Simulation summary

Calculations on MgPb3S4 [R-3m] with PET-OMAD-S (machine-learned potential) yield a G_Hill of 26.25 GPa, an E_VRH of 68.46 GPa, an elastic tensor component C11 of 84.48 GPa, an elastic tensor component C12 of 36.00 GPa, an elastic tensor component C13 of 48.72 GPa and an elastic tensor component C33 of 91.05 GPa.
Calculations on tetragonal ordered FeRh2In0.5Ga0.5 [No. 123] with SevenNet-l3i5 (machine-learned potential) yield a G_Hill of 44.22 GPa, an E_VRH of 122.4 GPa, an elastic tensor component C11 of 238.0 GPa, an elastic tensor component C12 of 117.8 GPa, an elastic tensor component C13 of 163.9 GPa and an elastic tensor component C33 of 210.4 GPa.
With BEEF-vdW, we obtain for monoclinic ordered AgGaSe0.25S0.25Te1.5 [No. 6] a N(E) within ~0.4 eV of EF of 0.441 states/eV per atom.
With PBEsol, we obtain for tetragonal ordered CdSe0.2Te0.8 [No. 82] a cell volume per atom of 32.9 Å³/atom.
With r2SCAN+D3(BJ), we obtain for 4Hb-tantalum(IV) sulfide [No. 194] (ε_biax = +0.5% in the (0001) plane) a cell volume per atom of 19.3 Å³/atom. Experiment gives unstrained TaS2 (Fmm2) a volume of 35.06 Å³/atom (diffraction).
With r2SCAN, we obtain for MgSn5O6 [P4mm] (+2% biaxial strain in the (001) plane, other dimensions held) a calculated lowest direct band-gap energy E_dir of 1.676 eV.
With PBEsol, we obtain for TiFe2Ga [Fm-3m] (-1.5% biaxial strain in the (001) plane) an average electron speed at the Fermi level of 1.997 10⁵ m/s, a spin polarisation in the vicinity of the Fermi level of -78.52 %, a largest local spin magnetic moment μ_spin of 0.572 μ_B, a strain-induced change in total energy of 5.922 meV per atom and a mean in-plane stress (negative in compression) of -5.105 GPa.
Calculations on C6N12O16 [P21/c] (at 2 GPa) with HSE06+D3 yield a distance from nitrogen to the furthest atom in its first coordination sphere of 1.400 Å and a volumetric change of -10.10 %.
With SevenNet-l3i5 (machine-learned potential), we obtain for rhombohedral O12Sc6Ta [No. 148] a cell volume per atom of 11.7 Å³/atom.
Calculations on monoclinic nickel(II) pyrovanadate [No. 15] with PBEsol (remark: not the ground state) yield a cell volume per atom of 12.8 Å³/atom. Measurements on Ni2V2O7 (P21/c) find a volume of 11.33 Å³/atom (diffraction).
With r2SCAN+rVV10, we obtain for rhombohedral ordered Sn0.5Si1.5O3 [No. 146] a density ρ of 3.904 g/cc, a mean nearest-neighbour distance of 1.840 Å, a unit cell dimension a of 4.832 Å and an average Si-site bond length (first coordination sphere) of 1.829 Å.
Calculations on tetragonal AlV3 [No. 123] with PBEsol yield an elastic tensor component C13 of 120.0 GPa, an elastic tensor component C33 of 237.2 GPa, an elastic tensor component C44 of 73.34 GPa, a VRH Poisson's ratio of 0.300, a polycrystalline P-wave velocity of 7.001 km/s and a transverse wave speed cT in a polycrystalline solid of 3.745 km/s.
Calculations on rhombohedral LaPPbSe [No. 160] with r2SCAN yield a calculated lowest direct band-gap energy E_dir of 1.634 eV.
Calculations on ScInSe2 [R-3m] (on the lattice of DyInSe2) with SevenNet-0 (machine-learned potential) yield an elastic tensor component C44 of 11.04 GPa, a VRH Poisson's ratio of 0.288, a polycrystalline P-wave velocity of 3.280 km/s, a transverse wave speed cT in a polycrystalline solid of 1.789 km/s and a Debye temperature from elastic constants of 193.6 K.
With r2SCAN, we obtain for tetragonal CoNiSb2Zr2 [No. 115] (fixed Zr2CoNiBi2 cell) a mean nearest-neighbour distance of 2.676 Å and an average distance from the Sb site to its 4 nearest neighbors of 2.690 Å.
With LDA, we obtain for trigonal ordered Mo0.25W0.75Se1.75Te0.25 [No. 156] (remark: doubtful: it includes the strain energy of another functional's geometry) an E_form of -0.57 eV atom⁻¹.